{"formula": "PbTiBa₂O₆", "sg": "P4/mmm", "case": "at 5 GPa", "xc": "SevenNet-l3i5 (machine-learned potential)", "cell volume per atom [Å³ per atom]": 14}
{"formula": "Ba2ZrTiO6", "sg": "P4/mmm", "case": "started as Pmm2", "xc": "GGA-PBE", "cell volume per atom [Å³ per atom]": 14}
{"formula": "Ti₄Si₃C", "sg": "Fmmm", "xc": "GGA-PBEsol", "cell volume per atom [Å³ per atom]": 13}
{"formula": "LiKSe", "sg": "P4/nmm", "case": "+1.6% uniaxial strain along [100]", "xc": "r²SCAN+D3(BJ)", "cell volume per atom [Å³ per atom]": 24, "experimental value": "unstrained LiKSe (P4/nmm): volume = 24.62 Å³/atom (diffraction)"}
{"formula": "VSr₂BaAs₃", "sg": "Cmce", "xc": "GGA-PBE", "cell volume per atom [Å³ per atom]": 31}
{"formula": "ordered Mg₀.₅Zn₀.₅Se", "sg": "P4̄m2", "xc": "optB88-vdW", "cell volume per atom [Å³ per atom]": 25}
{"formula": "SnSi₅C₆", "sg": "P3m1", "case": "-0.75% biaxial strain in the (10-10) plane", "xc": "GFN1-xTB (tight binding)", "cell volume per atom [Å³ per atom]": 11}
{"formula": "IrLaGe₃", "sg": "I4mm", "case": "-1% biaxial strain in the (001) plane", "xc": "r²SCAN", "cell volume per atom [Å³ per atom]": 20}